Calculated properties

r2SCAN meta-GGA run on orthorhombic LiCaBi (Pnma, orthorhombic) finished: density ρ = 5.44 g cm⁻³, formation energy ΔEcp relative to the most competing phases = -80 meV atom⁻¹, E_coh = 2.95 eV atom⁻¹
r2SCAN meta-GGA run on monoclinic Ir2SbAsTe2 (P2_1, monoclinic) finished: magnetization M = 0.00 μ_B/atom
HSE06 hybrid DFT run on NaSnAs (P63mc) finished: calculated lowest direct bandgap = 0.85 eV; vs experimental value: smallest direct gap = 0.76 eV (powder, diffuse reflectance)
r2SCAN meta-GGA run on orthorhombic LuY2Ni3Pb3 (Amm2, orthorhombic) finished: magnetization M = 0.00 μ_B/atom
r2SCAN meta-GGA run on L21 GdCu2In finished: magnetization M = 0.00 μ_B/atom
r2SCAN meta-GGA run on tetragonal Cs2NbOBr5 (I4mm, tetragonal) finished: calculated band gap Eg = 1.66 eV
r2SCAN meta-GGA run on tetragonal CoFe3Se4 (P-42m, tetragonal) finished: E_f = -0.36 eV atom⁻¹
r²SCAN+rVV10 run on BaLu2Te4 (C2/m) finished: calculated band gap Eg = 1.16 eV
r2SCAN meta-GGA run on tetragonal KMgO6(O2) (I-4c2, tetragonal) finished: density ρ = 2.23 g cm⁻³, formation energy ΔEcp relative to the most competing phases = 230 meV atom⁻¹, E_coh = 3.19 eV atom⁻¹
r2SCAN meta-GGA run on triclinic Na2LiFe2O5 (P1, triclinic) finished: magnetization M = 0.10 μ_B/atom
r2SCAN meta-GGA run on tetragonal Re2CuAl2 (I4/mmm, tetragonal) finished: E_f = -0.28 eV atom⁻¹
r²SCAN+rVV10 fit to orders, Monte Carlo run on rhombohedral vanadium(III) oxybromide (R-3m, rhombohedral), transition: Curie finished: Curie temperature TC by total-energy mapping = 26 K
DFT (PBE) run on orthorhombic Ni2Hf3Ta2O13 (Pmm2, orthorhombic) finished: mean atomic volume = 14.2 Å^3/atom
r²SCAN+rVV10 run on monoclinic Ba10Tb6O15I8 (P2/m, monoclinic) finished: density ρ = 5.48 g cm⁻³
r2SCAN meta-GGA run on monoclinic Lu2PaS4 (P2/m, monoclinic), NM calculation finished: density ρ = 7.46 g cm⁻³, E_coh = 5.92 eV atom⁻¹, DOS(EF) = 0.982 per eV per atom
DFT (PBEsol) run on triclinic Hg3Ga6S11 (P1, triclinic) finished: mean atomic volume = 22.5 Å^3/atom
r²SCAN+rVV10 run on monoclinic CrO(SO4) (C2/c, monoclinic) (remark: the magnetic order is undecided) finished: magnetization M = 0.29 μ_B/atom
r²SCAN linear response run on tetragonal LuMn4Al8 (I4/mmm, tetragonal), transition: Néel finished: mean-field Néel temperature T_N from linear-response theory = 1094 K, paramagnetic Curie temperature θp from linear-response theory = -879 K, magnon band width W_mag (linear-response method) = 353 meV, linear-response magnon speed = 120.7 km/s; vs experimental value: Curie-Weiss temperature = 10 K (ThMn12 type)
r2SCAN meta-GGA run on tetragonal RbNiF4 (I4/mcm, tetragonal) (remark: the magnetic order is undecided) finished: magnetization M = 0.17 μ_B/atom
r²SCAN+rVV10 run on trigonal Li2SiTeO6 (P-31c, trigonal) finished: calculated lowest direct bandgap = 4.35 eV
r2SCAN meta-GGA run on LiNiBe5 (P-6m2) finished: calculated band gap Eg = 0.00 eV
r2SCAN meta-GGA run on tetragonal LiCa3 (P4/mmm, tetragonal) finished: E_f = 0.01 eV atom⁻¹
r²SCAN+rVV10 run on rhombohedral CaGe(OH)6 (R3, rhombohedral) finished: magnetization M = 0.00 μ_B/atom
DFT (PBE) run on trigonal Ni2TeO6 (P312, trigonal) finished: density ρ = 6.00 g cm⁻³, formation energy ΔEcp relative to the most competing phases = 42 meV atom⁻¹, E_coh = 4.16 eV atom⁻¹
DFT (PBE) run on Rb2LiScF6 (Fm-3m) finished: magnetization M = 0.00 μ_B/atom
HSE06 hybrid DFT run on KNiRuO4 (Pm) finished: calculated band gap Eg = 1.02 eV
r2SCAN meta-GGA run on monoclinic Sr2BC2N2(CN) (C2, monoclinic) finished: magnetization M = 0.00 μ_B/atom
r2SCAN meta-GGA run on Eu2RhSi3 (Pmm2) finished: maximum local magnetic moment = 6.75 μB, Js = 0.01 T, magnitude of the spin polarization at the Fermi level = 2 %, energy gain of the FM state over the most stable alternative spin configuration = -3 meV per magnetic atom
r2SCAN meta-GGA run on Rb2Be3(CN2)4 (C222) finished: calculated band gap Eg = 4.01 eV
r2SCAN meta-GGA run on cotunnite tantalum oxynitride finished: E_f = -1.92 eV atom⁻¹
r2SCAN meta-GGA run on MnTiN (P4/nmm) finished: magnetization M = 0.00 μ_B/atom
r2SCAN meta-GGA run on orthorhombic YAuBi (Pnma, orthorhombic) finished: E_f = -0.68 eV atom⁻¹